First-principles data

LDA run on MnP2GeSe6 (space group C2), sheet, 2 layers finished: ionization potential = 5.13 eV
PBE run on In, (001) film, about 14 Å thick, with Al for the outermost In finished: density of states within about 0.2 eV of the Fermi level = 0.512 states/eV per atom
PBE+D3(BJ) run on monoclinic ZrSnS4 (space group P2/m) finished: lowest optical phonon at the zone centre (negative if imaginary) = 39.80 cm⁻¹
PBE run on Hf4ZrS10, sheet finished: electron affinity = 5.09 eV
PBEsol run on LiMgVO4 (space group Cmcm), neutral V vacancy, 28-atom cell finished: mean outward shift of the defect site's first shell of neighbours = 0.065 Å, largest shift of a host atom = 0.409 Å
PBE run on rhombohedral TlIn(10-10) slab (space group R-3m), thickness t = 7.0 Å (remark: doubtful) finished: density of states within about 0.2 eV of the Fermi level = 0.485 states/eV per atom
HSEsol run on CaGa2P2 (space group P63/mmc) finished: calculated band gap = 0.64 eV
PBE run on monoclinic SnSi5 (space group P2/m), neutral oxygen at an interstitial site, 24-atom supercell finished: largest shift of a host atom = 0.462 Å
SCAN run on trigonal CSi2 (space group P-3m1), arsenic-on-carbon substitution, 1/8 substitution finished: density of states within about 0.4 eV of the Fermi level = 0.202 states/eV per atom
PBEsol run on monoclinic MoAs2 (space group C2/m) finished: volume = 16.6 Å³ per atom [experiment: MoAs2 (C2): volume 16.77 Å³/atom (diffraction)]
HSE06 run on WMo3SeTe7 (space group P3m1) finished: calculated widest gap near the Fermi level = 0.964 eV, calculated gap between filled and empty levels = 0.964 eV
PBE run on RuIr (space group P-3m1), (10-10) surface, 9.4 Å film (remark: doubtful: it includes the strain energy of another functional's geometry) finished: surface energy = 3.06 J/m²
MACE-MPA-0 (machine-learned potential) run on orthorhombic TiPdSi2 (space group Pmn21) (remark: without LO-TO splitting) finished: top optical phonon = 305 cm⁻¹
LDA run on 3C-SiC(110) slab (space group F-43m), H-terminated 7.7 Å slab finished: electron affinity = 3.31 eV
PET-OMat-S (machine-learned potential) run on M'-YTaO4 (space group P2/c), neutral Y-on-Ta antisite, 24-atom cell, from the pure elements finished: defect formation energy = 3.94 eV
PBEsol run on rhombohedral KYF4(11-20) slab (space group R-3m), thickness t = 4.0 Å finished: electron affinity = 1.20 eV